Computed values

[PET-MAD-S 1.6 (machine-learned potential)] orthorhombic Na2AuAs in #63: direction-averaged lattice contribution to the thermal conductivity at room temperature = 1.009 W/mK, directionally averaged lattice thermal conductivity at room temperature without isotope scattering = 1.009 W/mK
[PBEsol] orthorhombic ditantalum pentoxide in #65, [100]–[010] shear strain: +5.4% (remark: doubtful): direction-averaged lattice contribution to the thermal conductivity at room temperature = 11.26 W/mK, directionally averaged lattice thermal conductivity at room temperature without isotope scattering = 11.27 W/mK [lab value: Ta2O5 (phase not stated): thermal conductivity = 0.12 W/(m K) (cross-plane, 0.5-2.0 um sputtered film on silicon)]
[PET-OMat-S (machine-learned potential)] Al2BP3 in P3m1, +1% uniaxial strain along [0001]: direction-averaged lattice contribution to the thermal conductivity at room temperature = 29.52 W/mK, phonon thermal conductivity perpendicular to the c-axis at room temperature = 28.38 W/mK, c-axis component of the lattice thermal conductivity tensor at room temperature = 31.81 W/mK, directionally averaged lattice thermal conductivity at room temperature without isotope scattering = 29.62 W/mK
[PBEsol] rock-salt SrSe in Fm-3m: direction-averaged lattice contribution to the thermal conductivity at room temperature = 15.04 W/mK, directionally averaged lattice thermal conductivity at room temperature without isotope scattering = 16.02 W/mK
[PET-MAD-S 1.6 (machine-learned potential)] tetragonal GaAl2BN4 in #121, P = 9 GPa: direction-averaged lattice contribution to the thermal conductivity at room temperature = 86.09 W/mK, phonon thermal conductivity perpendicular to the c-axis at room temperature = 91.89 W/mK, c-axis component of the lattice thermal conductivity tensor at room temperature = 74.49 W/mK, directionally averaged lattice thermal conductivity at room temperature without isotope scattering = 90.68 W/mK
[PET-MAD-S 1.6+D3(BJ) (machine-learned potential)] hexagonal lithium iodate in #173, P = 2.5 GPa: direction-averaged lattice contribution to the thermal conductivity at room temperature = 3.994 W/mK, phonon thermal conductivity perpendicular to the c-axis at room temperature = 3.749 W/mK, c-axis component of the lattice thermal conductivity tensor at room temperature = 4.482 W/mK, directionally averaged lattice thermal conductivity at room temperature without isotope scattering = 4.002 W/mK [lab value: LiIO3 (P63) at ambient pressure: thermal conductivity = 0.65 W/(m K) (along c, 298 K); LiIO3 (α, P63) at ambient pressure: thermal conductivity = 1.27 W/(m K) (single crystal, in the basal plane)]
[PET-MAD-S 1.6 (machine-learned potential)] tetragonal Al2SiS in #122, +2% [100] uniaxial strain: direction-averaged lattice contribution to the thermal conductivity at room temperature = 24.79 W/mK, phonon thermal conductivity perpendicular to the c-axis at room temperature = 25.47 W/mK, c-axis component of the lattice thermal conductivity tensor at room temperature = 23.43 W/mK, directionally averaged lattice thermal conductivity at room temperature without isotope scattering = 24.98 W/mK
[PET-OMAD-S (machine-learned potential)] MgCdSSe in R3m: direction-averaged lattice contribution to the thermal conductivity at room temperature = 7.590 W/mK, phonon thermal conductivity perpendicular to the c-axis at room temperature = 8.449 W/mK, c-axis component of the lattice thermal conductivity tensor at room temperature = 5.873 W/mK, directionally averaged lattice thermal conductivity at room temperature without isotope scattering = 7.788 W/mK